WSiC2 (P63mc) (+3% uniaxial strain along [11-20]) was studied in PBE, where its volume equals 12.0 A^3/atom.
tetragonal intermetallic SnPb3 (P-4m2) was studied in PET-MAD-S 1.6 (machine-learned potential), where its volume equals 39.8 A^3/atom.
Within PBE+D3(BJ), tetragonal Fe3SeTe2 (P4mm) (uniaxial strain ε = -1.5% along [100]) is found to have a volume of 19.2 A^3/atom.
Within PBEsol, TaSbO5 (I4mm) (at 10 GPa) is found to have a volume of 17.0 A^3/atom.
CuPt-ordered InGaSb2 (R3m) (at 4 GPa) was studied in PBE+D3(BJ), where its volume equals 29.6 A^3/atom.
Within PET-OMat-S (machine-learned potential), BiSb (P4/mmm) (started as Pm) is found to have a volume of 33.0 A^3/atom.
Within MACE-MPA-0 (machine-learned potential), Ni2PAs (C2/m) (at 6 GPa) is found to have a volume of 13.0 A^3/atom.
As measured, CTi (Fm-3m) has a volume of 10.13 Å³/atom (diffraction). B3 CTi was studied in MS2, where its volume equals 13.1 A^3/atom.
Within r2SCAN, orthorhombic intermetallic AuAg2CuIn12 (Pmm2) (at 0.5 GPa) is found to have a volume of 24.2 A^3/atom.
Within PBEsol, trigonal copper aluminum telluride (CuAlTe2) (P3m1) (under biaxial strain of -3% in the (0001) plane) is found to have a volume of 25.9 A^3/atom.
Within MACE-MPA-0 (machine-learned potential), MnV2O6 (C2/m) (at 8 GPa) is found to have a volume of 11.0 A^3/atom.
When YAs (Fm-3m) is measured, the volume is 24.21 Å³/atom (diffraction). Within LDA, rock-salt YAs (Fm-3m) is found to have a volume of 23.1 A^3/atom.
La2TaSbO8 (Cm) (+2% biaxial strain in the (010) plane) was studied in PBEsol, where its volume equals 13.9 A^3/atom.
Within MACE-MPA-0 (machine-learned potential), tetragonal ordered ZnSe0.25Te0.75 (P-4m2) is found to have a volume of 28.3 A^3/atom.
Within MACE-MPA-0 (machine-learned potential), cubic barium antimonide (Ba4Sb3) (I-43d) is found to have a volume of 43.5 A^3/atom.
monoclinic ordered Sn0.25Si0.25Ge0.5 (P2) was studied in PET-OMat-S (machine-learned potential), where its volume equals 20.7 A^3/atom.